| Compound | Space group | lab value | Method | Remark | Theoretical VBM–CBM gap [eV] |
|---|---|---|---|---|---|
| ZnGe2I6 | P-3m1, #164 | - | HSE06 | - | 2.3 |
| MgHgO2 | R-3m | - | r²SCAN+rVV10 | - | 2.3 |
| Al2Si2O7 | P2_1/c, #14 | - | HSE06 | - | 7.1 |
| Mg2Ca7Sb2Te6 | P-3m1, #164 | - | r²SCAN+rVV10 | - | 1.4 |
| Mg8HfSi7F48 | R-3 | - | HSE06 | - | 10.2 |
| spinel cobalt(II) chromite | Fd-3m, #227 | band gap = 2.5 eV (single crystal, 10 K, optical conductivity onset from reflectivity) | HSE06 | - | 3.9 |
| RhCuLa2O6 | P2_1/c, #14 | - | HSE06 | - | 0.6 |
| Nd2SeS2 | Pnma, #62 | - | HSE06+D3 | 4f levels left out | 1.1 |